Simulation summary

## RbGeI3 in P212121
r2SCAN+rVV10 results
ρ: 4.69 g/cc
energy relative to competing phases: -16 meV atom⁻¹
cohesion energy: 2.74 eV atom⁻¹

## LiPt in P-6m2, (0001) surface, another cut
DFT-r2SCAN results
surface energy: 1.51 J/m²

## ThPt2 in I4/mmm
r2SCAN+rVV10 results
ΔEf: -1.30 eV atom⁻¹

## InAlO3 in R3c
DFT-HSE06 results
computed bandgap energy: 4.12 eV

## 4H-SiC, doped with 10^20.1 cm⁻³ Al and 10^19.8 cm⁻³ Ge, grown at 1525 °C with anion share 1
VASP (PBEsol with hybrid band edges) results
log10 of the free hole concentration p in cm⁻³: 17.39
log₁₀(compensating charge density/cm⁻³): 18.3
supersaturation expressed as a chemical potential difference: 0.456 eV

## Ca3Mg2Bi2Te2 in R-3m
DFT-HSE06 results
computed bandgap energy: 1.56 eV

## Cu with 0.15% Y, 90 nm grains and Σ5(310) boundaries
VASP (PBEsol) with Borisov's relation results
Ea of the host metal in the covered GB: 1.83 eV
intragranular solute concentration: 0.025 at%
energy of the segregated relative to the unsegregated state: -2.13 eV
decimal logarithm of the life in hours: 6.43

## CdTe with 50% ZnTe, doped with 10^17 cm⁻³ P, grown at 800 °C with anion share 0
Our DFT code (r2SCAN) results
log10 of the free hole concentration p in cm⁻³: 17.14
supersaturation expressed as a chemical potential difference: -1.18 eV

## Pt2SnSb in P-6m2
DFT-PBEsol results
average volume per atom: 20.3 A^3/atom

## CsPd2Pb3 in P-6m2, (0001) surface, another cut
r2SCAN+rVV10 results
surface energy: 0.67 J/m²

## SiC with 1.2×10¹⁶ cm⁻³ P at +0.44% strain
VASP (PBEsol) results
remark: the next with an even envelope
splitting ΔE to the next level: 32.2 meV

## RhAuZn2 (111) surface in P4/mmm
the study of adsorption in HSE06 (starting from r2SCAN's structures) results
Ead of C using HSE06: 4.21 eV
energy of adsorption of CH3 from the Heyd–Scuseria–Ernzerhof (HSE06) functional: 0.82 eV
difference in adsorption energy (C minus CH3) at the HSE06 level: 3.40 eV

## (⅓ ML CN + ⅓ ML NC + ⅓ ML P)/3C-SiC(111) (C face, strain = −2.3%)
Our DFT code (r2SCAN) results
E_vac − E_VBM: 10.2 eV
electron affinity: 8.62 eV

## LaPtZn in Pnma
DFT-r2SCAN results
average volume per atom: 21.4 A^3/atom

## VCoSb in F-43m
r2SCAN, harmonic results
minimum optical phonon frequency at q = 0 (r2SCAN, imaginary given as negative): 216 cm-1
r2SCAN frequency of the highest-lying Γ phonon before the LO-TO correction: 240 cm-1
r2SCAN frequency of the softest cell-doubling mode (imaginary shown as negative): 67 cm-1
largest imaginary phonon frequency (r2SCAN, given as negative, 0 if none): -85 cm-1
highest phonon frequency calculated with r2SCAN: 249 cm-1

## Pb2HgO2Cl2 in C2/m
DD-r2SCANH with spin-orbit coupling results
excess of the smallest direct bandgap over the fundamental bandgap at the DD-r2SCANH level: 0.13 eV

## Mg2Pt2SnSi (101) surface in P2_1/m
RPBE results
E_ads(H) from RPBE: -0.06 eV
adsorption energy of CH3 calculated with the RPBE functional: 0.92 eV
relative adsorption energy Ead(H) − Ead(CH3) at the RPBE level: -0.98 eV

## X1-Tm2SiO5
DFT-r2SCAN results
average volume per atom: 12.1 A^3/atom
lab value: volume = 12.20 Å³/atom (diffraction)

## Ba2ScGaO5 in Imma
DFT-PBEsol results
computed minimum direct energy gap: 2.89 eV

## Ag3Pd/Pt/Os(0001), 0 °C
RPBE results
center of the d band: -3.86 eV
lowest second-layer exchange energy: 0.10 eV
energy of adsorption of CO on the surface: -1.10 eV

## CuZn (B2) at Zn richness 0.32
Our DFT code (PBE, five facets) results
surface share of the most exposed facets: 54.2 %
⟨Φ⟩: 4.26 eV
workfunction spread: 145 meV
surface stress (mean): 1.14 N/m

## Sr2InN in Cmcm
r2SCAN+rVV10 results
ρ: 4.92 g/cc
energy relative to competing phases: 20 meV atom⁻¹
cohesion energy: 3.52 eV atom⁻¹
DOS(EF): 0.37 per eV per atom

## RhSn (110) surface in Pm-3m
r2SCAN+rVV10 results
surface energy: 0.82 J/m²

## ScO(OH) in Cmc2_1
DFT-r2SCAN results
electronic dielectric constant: 3.48